We ran DFT-PBE on Pt2CuIn [P4/mmm] and found that its mean atomic volume is 16.0 A^3/atom. When ordered In0.875Al0.125As [Pmm2] (+3% isotropic strain within the (001) plane) is calculated with WC, the mean atomic volume is 28.6 A^3/atom. When ordered In0.25Ga0.25Al0.5P [R3m] (under uniaxial strain of +0.75% in the [0001] direction) is calculated with PET-OMat-S+D3(BJ) (machine-learned potential), the mean atomic volume is 21.6 A^3/atom. We ran PET-OMAD-S (machine-learned potential) on WN [C2/m] (remark: doubtful) and found that its mean atomic volume is 11.5 A^3/atom. Experimentally, WN (P-6m2) has a volume of 10.23 Å³/atom (diffraction). When zircon-type YAsO4 [I4_1/amd] (under uniaxial strain of +0.8% in the [100] direction) is calculated with DFT-PBE, the mean atomic volume is 13.6 A^3/atom. In experiments on unstrained YAsO4 (I41/amd), the volume is 12.40 Å³/atom (diffraction). When Ba2CoWO6 [Fm-3m] is calculated with PET-OMat-S (machine-learned potential), the mean atomic volume is 13.9 A^3/atom. Experimentally, it has a volume of 13.30 Å³/atom (diffraction). When fluorite-type PtAl2 [Fm-3m] is calculated with PET-MAD-S 1.6 (machine-learned potential), the mean atomic volume is 17.2 A^3/atom. In experiments on PtAl2 (Fm-3m), the volume is 17.20 Å³/atom (diffraction). We ran PBEsol+D3 on delafossite CuInO2 (+1.6% isotropic strain within the (11-20) plane) and found that its mean atomic volume is 13.9 A^3/atom. In experiments on unstrained CuInO2 (R-3m), the volume is 13.60 Å³/atom (diffraction). We ran DFT-PBE on tetragonal InTe [I4/mcm] and found that its mean atomic volume is 33.5 A^3/atom. When InTe (Fm-3m) is measured, the volume is 29.22 Å³/atom (diffraction). We ran SevenNet-l3i5 (machine-learned potential) on CuO [P4_2/mmc] (-2.4% isotropic strain within the (001) plane) and found that its mean atomic volume is 10.8 A^3/atom. In the lab, unstrained CuO (C2/c) shows a volume of 10.13 Å³/atom (diffraction). When LaYAl2O6 [I-42m] (-0.8% uniaxial strain along [100]) is calculated with DFT-PBEsol, the mean atomic volume is 10.4 A^3/atom. When CdIn2Se4 [Ama2] is calculated with PET-MAD-S 1.6 (machine-learned potential), the mean atomic volume is 29.4 A^3/atom. We ran DFT-PBEsol on Mn2OSe [P-4m2] and found that its mean atomic volume is 15.7 A^3/atom. When ZrTi3O8 [P2] is calculated with DFT-PBE, the mean atomic volume is 11.1 A^3/atom. When ordered GeS0.25Se0.75 [Pm] is calculated with DFT (LDA), the mean atomic volume is 21.1 A^3/atom. When HfTiZr2S8 [C222] is calculated with DFT-PBEsol, the mean atomic volume is 21.8 A^3/atom. When AgInAsCl [P3m1] is calculated with DFT (LDA), the mean atomic volume is 26.5 A^3/atom. We ran PBE+D3(BJ) on ScVAs2Br2 [Pm] (under uniaxial strain of +1.5% in the [010] direction) and found that its mean atomic volume is 23.0 A^3/atom. When LiInTi2O6 [R3] is calculated with SevenNet-0 (machine-learned potential), the mean atomic volume is 11.2 A^3/atom. When ordered PbS0.125Se0.875 [Amm2] (under uniaxial strain of +1% in the [100] direction) is calculated with rev-vdW-DF2, the mean atomic volume is 29.3 A^3/atom. When CoRuCuAl [I-4m2] is calculated with SevenNet-l3i5 (machine-learned potential) (remark: doubtful: it relaxed to a cell whose proportions differ from the given one's by over 8%), the mean atomic volume is 12.7 A^3/atom. When corundum-type In2S3 is calculated with PET-MAD-S 1.6 (machine-learned potential), the mean atomic volume is 22.2 A^3/atom. As measured, it has a volume of 21.83 Å³/atom (diffraction). When SrCaHf2O6 [P4/mmm] (at 8 GPa) is calculated with PET-MAD-S 1.6 (machine-learned potential), the mean atomic volume is 13.2 A^3/atom. We ran PET-MAD-S 1.6 (machine-learned potential) on Al4Ga3As7 [R3m] and found that its mean atomic volume is 22.9 A^3/atom. When beta-V2N [P-31m] (under uniaxial strain of -1% in the [11-20] direction) is calculated with GFN1-xTB (tight binding), the mean atomic volume is 10.3 A^3/atom. We ran DFT-PBE on W3MoGeSi7 [Amm2] (-3% biaxial strain in the (010) plane) and found that its mean atomic volume is 13.3 A^3/atom. When NbP [I4_1md] is calculated with PET-MAD-S 1.6 (machine-learned potential), the mean atomic volume is 16.0 A^3/atom. When vacancy-ordered double perovskite Cs2PbCl6 is calculated with DFT (LDA), the mean atomic volume is 28.4 A^3/atom. When it is measured, the volume is 31.39 Å³/atom (diffraction). When NiCuAl2 [P4/mmm] (+2% uniaxial strain along [001]) is calculated with DFT-r2SCAN, the mean atomic volume is 12.3 A^3/atom. When Fe13Mn3 [P4/mmm] is calculated with MEAM (force field), the mean atomic volume is 11.8 A^3/atom. We ran DFT-PBE on Hg2STe [R-3m] and found that its mean atomic volume is 25.3 A^3/atom. We ran DFT-PBEsol on InSbPAs [Pmm2] (+0.75% biaxial strain in the (010) plane) and found that its mean atomic volume is 22.7 A^3/atom.